Calculated properties

1. MgSc4ZrN6 (space group C2/m): DFT (r2SCAN) formation energy -1.99 eV per atom
2. Ba2(SO4)2·H2O (space group P2_1/m): DFT (r2SCAN) formation energy -2.13 eV per atom
3. Al4CO4 (space group Cmc21): DFT (r2SCAN) formation energy -2.51 eV per atom; vs measured: formation enthalpy = -2303 kJ/mol (powder, 298.15 K, vapour pressure measurements)
4. Mg13Mn14O42 (space group R-3): r2SCAN+U formation energy -2.30 eV per atom
5. Th4CN3 (space group Pm-3m): HSEsol formation energy -1.41 eV per atom
6. Li3InO3 (space group P1): r2SCAN+rVV10 formation energy -2.00 eV per atom
7. Ru4Ga3Ge4 (space group P-4c2): DFT (r2SCAN) formation energy -0.30 eV per atom
8. pyrochlore-type PbTcO3: DFT (r2SCAN) formation energy -1.48 eV per atom
9. ErMgNi (space group P-62m): DFT (r2SCAN) formation energy -0.28 eV per atom
10. AlZr4N3 (space group P63/mmc): DFT (r2SCAN) formation energy -1.58 eV per atom
11. TaWCuAl3 (space group P6_3mc): DFT (r2SCAN) formation energy -0.28 eV per atom
12. Cd4TeSe3 (space group P-43m): r2SCAN+rVV10 formation energy -0.66 eV per atom
13. CsLiAl2Te2S2 (space group C2/m): r2SCAN+rVV10 formation energy -1.17 eV per atom
14. Pt2TiO6 (space group P4_2/mnm): r2SCAN+U formation energy -1.58 eV per atom
15. Tl3InSn3O12 (space group P-1): DFT (r2SCAN) formation energy -1.39 eV per atom
16. Sc2In(AsO4)3 (space group Imma): DFT (r2SCAN) formation energy -2.17 eV per atom
17. Ga2S3 (space group C2/m): DFT (r2SCAN) formation energy -0.70 eV per atom; vs measured: Ga2S3 (Cc): formation enthalpy = -516 kJ/mol (298 K, thermochemical tables)
18. ThTaN3 (space group R3c): DFT (r2SCAN) formation energy -1.70 eV per atom
19. GeSi11C12 (space group P31m): HSE06+D3 formation energy -0.29 eV per atom
20. TeO2 (tellurium dioxide) (space group P4_12_12): r2SCAN+rVV10 formation energy -1.02 eV per atom; vs measured: TeO2 (tellurite, Pbca): formation enthalpy = -77.1 kcal/mol
21. VSiSe3 (space group R-3): r2SCAN+rVV10 formation energy -0.72 eV per atom
22. Ni29Ir2O32 (space group C2/m): r2SCAN+U formation energy -1.15 eV per atom
23. Nb10Si6P (space group P-31m), no spin: DFT (r2SCAN) formation energy -0.75 eV per atom
24. SrTi3O7 (space group Cm): DFT (r2SCAN) formation energy -3.35 eV per atom
25. GdBi23Se30S6 (space group Cm): r2SCAN+rVV10 formation energy -0.43 eV per atom
26. Cu17AlP9 (space group Pmm2): DFT (r2SCAN) formation energy -0.14 eV per atom
27. Rb2Co3Ni6In6Sn5 (space group R-3m): r2SCAN+rVV10 formation energy -0.17 eV per atom
28. Sr2MgMoO6 (strontium magnesium molybdate) (space group Fm-3m): DFT (r2SCAN) formation energy -2.89 eV per atom
29. Ag8Ru8O27 (space group P-4m2): r2SCAN+U formation energy -0.63 eV per atom
30. NaLa3CdO6 (space group R-3c): DFT (r2SCAN) formation energy -2.91 eV per atom
31. Cs6Ta5SbSi6S30 (space group P1): HSEsol formation energy -1.04 eV per atom
32. Cu3PSe3S (space group Pmn2_1): HSEsol formation energy -0.32 eV per atom